{"compound": "Rb2KMg3H9", "space_group": "P63/mmc", "method": "r2SCAN meta-GGA", "net magnetization [μB per atom]": 0.00}
{"compound": "Na2GaH5", "space_group": "I41/amd, #141", "method": "HSE06 hybrid DFT", "computed direct band gap [eV]": 5.24}
{"compound": "Al5Sb3Te3", "space_group": "Pmm2, #25", "method": "HSE06 hybrid DFT", "computed direct band gap [eV]": 1.59}
{"compound": "CuFe2GaTe4", "space_group": "I-42m", "method": "HSE06 hybrid DFT", "computed direct band gap [eV]": 1.80}
{"compound": "GdCoAl4", "space_group": "Cmcm, #63", "method": "r2SCAN meta-GGA", "mean atomic volume [Å3/atom]": 17.1}
{"compound": "Na4TeO5", "space_group": "P-1, #2", "method": "r2SCAN meta-GGA", "formation energy from the elements [eV/atom]": -1.70}
{"compound": "K3AsSe3", "space_group": "P213, #198", "method": "r²SCAN+rVV10", "rigidity modulus [GPa]": 8.9, "elastic modulus [GPa]": 23}
{"compound": "CaMnC", "space_group": "P4/nmm", "system": "(001) surface", "method": "r²SCAN+rVV10", "workfunction [eV]": 3.44}
{"compound": "HgCd2Te3", "space_group": "Cc, #9", "method": "GW (G₀W₀@r²SCAN)", "computed Eg [eV]": 1.05}
{"compound": "Li2BaTe2", "space_group": "P-3m1, #164", "method": "AFQMC on cohesion (against r²SCAN)", "cohesive energy correction ΔE_coh from AFQMC [eV/atom]": 0.04}
{"compound": "CdBe2Se3", "space_group": "Cmc21", "method": "r²SCAN+rVV10", "ρ [g/cm3]": 5.05, "cohesive energy Ec [eV/atom]": 3.72}
{"compound": "Ca3Mn3N5", "space_group": "P-1, #2", "method": "r2SCAN meta-GGA", "rigidity modulus [GPa]": 48, "elastic modulus [GPa]": 124}
{"compound": "Au2SnSeS2", "space_group": "Cmc21, #36", "system": "(100) slab", "method": "r²SCAN+rVV10", "IP [eV]": 6.16}
{"compound": "Rb4U3O8(AsO4)2", "space_group": "P21/m", "method": "r²SCAN+rVV10", "rigidity modulus [GPa]": 27, "elastic modulus [GPa]": 66}
{"compound": "Tc2FeGa3", "space_group": "P4/mmm, #123", "system": "(103) slab", "method": "r2SCAN meta-GGA", "workfunction [eV]": 4.56}
{"compound": "RhGe", "space_group": "Pnma", "system": "(111) surface", "method": "r2SCAN meta-GGA", "workfunction [eV]": 4.44}
{"compound": "CsCoAlF6", "space_group": "Imma, #74", "system": "(101) slab", "method": "r2SCAN meta-GGA", "surface formation energy [J/m²]": 0.59}
{"compound": "IrGe", "space_group": "Pnma, #62", "observed": "formation enthalpy -66.21 kJ/mol (direct synthesis calorimetry)", "method": "r2SCAN meta-GGA", "formation energy from the elements [eV/atom]": -0.34}
{"compound": "MgSiAsP", "space_group": "Cc", "method": "r²SCAN+rVV10", "rigidity modulus [GPa]": 34, "elastic modulus [GPa]": 89}
{"compound": "Ca4Al6O12Te", "space_group": "I-43m", "system": "(321) surface", "method": "r2SCAN meta-GGA", "remark": "may be polar", "surface formation energy [J/m²]": 1.35}
{"compound": "Ta3Ga2", "space_group": "P4/mbm", "system": "(111) surface", "method": "r2SCAN meta-GGA", "surface formation energy [J/m²]": 2.57}
{"compound": "NaSrAs", "space_group": "P-62m, #189", "method": "HSE06 hybrid DFT", "computed Eg [eV]": 1.54}
{"compound": "MnRu3Si8", "space_group": "C2/m, #12", "system": "double counting: fixed, kelvin: 600", "method": "r²SCAN+DMFT at 600 K with a fixed double counting, paramagnetic", "energy gap from paramagnetic DMFT [eV]": 0.0}
{"compound": "BaBiF5", "space_group": "C2/c, #15", "method": "r²SCAN+rVV10", "formation energy from the elements [eV/atom]": -3.37}
{"compound": "orthorhombic CaZrO3", "observed": "volume 12.87 Å³/atom (diffraction)", "method": "a learned potential, at 300 K with vibrations, on a structure that the potential relaxed and DFT didn't", "vibrationally corrected equilibrium volume at room temperature (machine learning interatomic potential) [Å3/atom]": 12.92}
{"compound": "Rb2VO3", "space_group": "Cmcm, #63", "system": "(112) slab", "method": "r2SCAN meta-GGA", "surface formation energy [J/m²]": 0.38}
{"compound": "Rb2AgVCl6", "space_group": "I4/m, #87", "method": "HSE06 hybrid DFT", "remark": "the magnetic order is undecided", "net magnetization [μB per atom]": 0.00}
{"compound": "Li3Ca2SbO6", "space_group": "C2/m, #12", "method": "r2SCAN meta-GGA", "rigidity modulus [GPa]": 46, "elastic modulus [GPa]": 116}
{"compound": "Rb2Ba(CO3)2", "space_group": "R-3m, #166", "method": "r2SCAN meta-GGA", "net magnetization [μB per atom]": 0.00}
{"compound": "Cu2CoO4", "space_group": "Fd-3m, #227", "method": "r2SCAN meta-GGA", "largest local moment [μ_B]": 2.06, "μ_0M_s [T]": 0.12}
{"compound": "AgMo6Se8", "space_group": "R-3, #148", "observed": "band gap 0 eV (Chevrel phase, a metal, no gap)", "method": "PBEsol+DMFT at 600 K with a fixed double counting, paramagnetic", "energy gap from paramagnetic DMFT [eV]": 0.0, "m*/m_band (DMFT)": 1.12, "γ per formula unit (DMFT) [mJ/(mol K²)]": 33.0, "maximum DMFT instantaneous local moment √⟨m_z²⟩ [μ_B]": 1.74, "maximum single-axis long-lived local moment of the paramagnetic phase from DMFT [μ_B]": 0.20}
{"compound": "Ti3Nb2Mo", "space_group": "P21/m, #11", "system": "(102) slab", "method": "r2SCAN meta-GGA", "surface formation energy [J/m²]": 2.25}